compound; space group; case; functional; remark; result; experimental value
Sr2CaMgSn2; P-4m2; -; r2SCAN meta-GGA; -; atomic volume 33.1 Å³ per atom; -
PdPt₂S₆; P3m1, #156; -; r2SCAN+rVV10; -; decomposition energy ΔE_d (compound minus competing phases) 35 meV atom⁻¹; -
tungsten oxydichloride; C2/m, #12; wavelength: 760, thickness: 10; r2SCAN+rVV10; -; "lowest plasma energy E_p over electric-field directions 0.46 eV; spectral width of the transparent region above the lowest plasmon frequency 1.04 eV; power reflection coefficient at 760 nm 51 %; −ε_1/ε_2 at 760 nm 0.24; color coordinate L* 67; color coordinate a* -7"; -
alpha-bismuth telluride; -; -; r2SCAN+rVV10; -; static dielectric constant 74.1; static permittivity 75 (along c)
Hg₂WTe₂O₈; P1̄, #2; -; a fit to the RPA's screening (on r2SCAN's bands); -; inverse screening radius 1.20 Å⁻¹; -
KAg₃TiSe₄; P4̄3m, #215; -; r2SCAN+rVV10; -; atomic volume 28.4 Å³ per atom; -
Tl₂ZnI₄; I4̄2m, #121; -; HSE06 hybrid DFT; -; computed E_g 2.01 eV; -
VMnGe; Pnma, #62; -; r2SCAN meta-GGA; -; "maximum local moment m_max 3.23 μ_B; magnetisation μ_0M 0.55 T; magnitude of the spin polarisation P at the Fermi energy 67 %"; -
SrSnSe₂; R3̄m, #166; -; r2SCAN meta-GGA; -; "calculated density 5.12 g/cc; decomposition energy ΔE_d (compound minus competing phases) 74 meV atom⁻¹; cohesive energy 3.87 eV atom⁻¹"; -
Li₂PtSe₂; Cmc2₁, #36; -; r2SCAN+rVV10; -; ΔE_f -0.93 eV atom⁻¹; -
perovskite InCrO₃; -; -; r2SCAN+U; -; "minimum energy spacing between the highest and second-highest valence bands near the band edge 0.03 eV; lowest hole effective mass in any crystal direction 2.70 m_0; effective hole mass m_h* along the direction of largest mass 5.20 m_0; vertical energy spacing from the valence band edge to the next band below 0.14 eV; magnitude of the exchange splitting of the conduction band edge 0.00 eV; splitting between the spin-up and spin-down valence band maxima 0.00 eV"; -
γ-copper(I) bromide; -; -; r2SCAN meta-GGA; -; magnetic moment 0.00 μB/atom; -
BaSrMg2S4; Cm; -; r2SCAN+rVV10; -; magnetic moment 0.00 μB/atom; -
B3 aluminum antimonide; -; -; r2SCAN+rVV10 with independent particles and HSE06's gap, at long wavelengths; -; "zero-frequency birefringence at the independent-particle level 0.000; long-wavelength refractive index (IPA) 3.16"; refractive index 3.3 (at 2000 nm, at 2 µm wavelength)
Ba₃CrN₃; P6₃/m, #176; wavelength: 633, thickness: 10; r2SCAN+rVV10, for the best-conducting or the mean polarisation; -; photon energy at which the imaginary part of the interband dielectric function reaches 1 (highest-conductivity polarization or polarization average) 0.63 eV; -
2H-zinc sulfide; -; -; r2SCAN meta-GGA; -; "optical dielectric constant 5.38; wavenumber of the lowest optical phonon at the Γ point 72 cm^-1; maximum zone-center phonon frequency with LO-TO splitting 343 cm^-1; polar coupling factor 1/ε(∞) − 1/ε(0) 0.0668"; ZnS (phase not stated): electronic permittivity 5.1 (square of refractive index)
Rh2IrH; P-3m1; -; DFT (PBEsol); -; "ω_log 21.4 meV; clean-limit London penetration depth 29 nm; clean-limit coherence length 868 nm; product λ⟨ω²⟩ of EPC constant and mean square phonon frequency 373 meV²"; -
Na₉Ga₂₅N₂₅; P3m1, #156; -; DFT (PBEsol); -; atomic volume 13.9 Å³ per atom; -
K₂LiCuSi₄; Ama2, #40; -; r2SCAN meta-GGA; -; computed E_g^dir 0.94 eV; -
potassium dithioferrate; C2/c, #15; -; HSE06 hybrid DFT; -; computed E_g^dir 2.63 eV; -
TaI₂F₇; C2/c, #15; -; r2SCAN meta-GGA; -; "main component V_zz of the iodine EFG tensor 251.24 10²¹ V/m²; η_Q(I) 0.02; frequency of the upper ¹²⁷I NQR line 1253.8 MHz"; -
InBr2; Pnna; -; r2SCAN+rVV10; -; ΔE_f -0.89 eV atom⁻¹; -
Bi₂InAlSe₆; R3m, #160; -; r2SCAN with spin-orbit coupling; -; "spin splitting at the top of the valence band with the r2SCAN meta-GGA 137 meV; α_R (VBM, r2SCAN) 1.14 eV Å; fraction of the valence-band-edge spin texture along a single axis (r2SCAN) 50 %; overall single-axis fraction of the VBM spin texture (r2SCAN) 50 %; CBM spin splitting (r2SCAN) 181 meV"; -
wolframite InTaO4; P2/c; -; HSE06 hybrid DFT; -; computed E_g 5.37 eV; -
uranyl sulfate; P4₂/m, #84; -; r2SCAN meta-GGA; -; atomic volume 15.9 Å³ per atom; UO2(SO4) (P21/c): volume 15.08 Å³/atom (diffraction)
Cs2Ba(TeO3)2; R-3m; -; r2SCAN+rVV10; -; magnetic moment 0.00 μB/atom; -
CsNbPt; P4/nmm, #129; -; r2SCAN, for the best-conducting or the mean polarisation; above a zero of ε1 at 1.64 eV that is too damped to count; first plasmon energy E_p (best-conducting or mean polarisation) 9.27 eV; -
K₂NaB₃O₆; C2/c, #15; -; r2SCAN meta-GGA; -; "optical dielectric constant 2.34; lowest optic-mode frequency ω_opt,min 82 cm^-1; maximum zone-center phonon frequency with LO-TO splitting 1557 cm^-1; polar coupling factor 1/ε(∞) − 1/ε(0) 0.250"; -
NaBP₂O₇; Cmce, #64; -; r2SCAN+rVV10; -; atomic volume 14.1 Å³ per atom; -
LaAlSi2; P-3m1; -; r2SCAN meta-GGA; -; electrical resistivity of a square nanowire 8 nm wide at room temperature (r2SCAN) 35.1 uOhm cm; -
K₄Li₃Be₃(BF₄)F₁₂; Cc, #9; -; r2SCAN+rVV10; -; magnetic moment 0.00 μB/atom; -
KCu₃Se₃; Pm3̄n, #223; -; r2SCAN+rVV10; -; atomic volume 21.8 Å³ per atom; -